* AgCl₂Na [R3̄m]: PBEsol a 3.958 Å, c 18.63 Å, density 3.977 g/cm3, average nearest-neighbor distance 2.747 Å
* Al₂InN₃ [Cm], +2.4% (010) biaxial strain: PBE a 12.35 Å, unit-cell parameter b 3.209 Å, c 7.930 Å, density 4.602 g/cm3, average nearest-neighbor distance 1.964 Å, minimum first-shell distance around N 1.885 Å
* CoMo₃Ru₃ [R3m]: PBEsol a 2.699 Å, c 46.02 Å, density 11.15 g/cm3, average nearest-neighbor distance 2.667 Å, minimum first-shell distance around Mo 2.625 Å, maximum first-shell bond length around molybdenum 2.752 Å
* NiPtSi₂ [Pmc2₁], -2.25% (001) biaxial strain: PBE a 3.397 Å, unit-cell parameter b 5.729 Å, c 5.527 Å, density 9.570 g/cm3, average nearest-neighbor distance 2.316 Å, minimum first-shell distance around Si 2.286 Å
* BrFMg [P6₃/mmc]: r2SCAN a 4.620 Å, c 7.446 Å, density 2.973 g/cm3, average nearest-neighbor distance 2.130 Å, minimum first-shell distance around Mg 1.861 Å, maximum first-shell bond length around magnesium 1.861 Å
* Ge₃Sn [R3m], -0.5% strain applied along the [112̄0] axis: r2SCAN a 4.179 Å, c 20.51 Å, density 5.423 g/cm3, average nearest-neighbor distance 2.507 Å, minimum first-shell distance around Ge 2.455 Å, maximum first-shell bond length around germanium 2.653 Å
* Se₂Zr [P4₂/nmc]: r2SCAN+D3(BJ) a 4.615 Å, c 6.686 Å, density 5.809 g/cm3, average nearest-neighbor distance 2.673 Å, minimum distance from Zr to any other atom 2.673 Å; vs expt.: Se2Zr (P-3m1): density 5.47 g/cm³
* O₄Ru [C2/c]: r2SCAN+D3(BJ) a 9.142 Å, unit-cell parameter b 4.307 Å, c 8.270 Å, density 3.768 g/cm3, average nearest-neighbor distance 1.688 Å, β (conventional cell) 116.7 degrees; vs expt.: density 3.29 g/cm³ (monoclinic, relative density)
* Heusler Ni2MnGe [Fm-3m], at 3 GPa: PBEsol a 5.686 Å, density 8.852 g/cm3, average nearest-neighbor distance 2.462 Å, average distance from the Mn site to its 8 nearest neighbors 2.462 Å; vs expt.: Ni2MnGe (L2_1 Heusler, cubic, Fm-3m) at ambient pressure: a = 5.822 Å (300 K, x-ray diffraction)
* AlInPSb [R3m], -2% (0001) biaxial strain: r2SCAN a 4.191 Å, c 21.05 Å, density 4.582 g/cm3, average nearest-neighbor distance 2.473 Å, minimum first-shell distance around P 2.356 Å, maximum first-shell bond length around phosphorus 2.567 Å
* TaMoSe4, sheet: PBEsol a 3.353 Å, unit-cell parameter b 5.807 Å, average nearest-neighbor distance 2.543 Å, height difference Δz between the highest and lowest atoms 3.331 Å, minimum first-shell distance around Ta 2.564 Å, maximum first-shell bond length around tantalum 2.568 Å
* MoAg [P4/mmm], +1.2% biaxial strain in the (001) plane: PBEsol a 2.674 Å, c 4.440 Å, density 10.66 g/cm3, average nearest-neighbor distance 2.674 Å, minimum first-shell distance around Mo 2.674 Å, maximum first-shell bond length around molybdenum 2.916 Å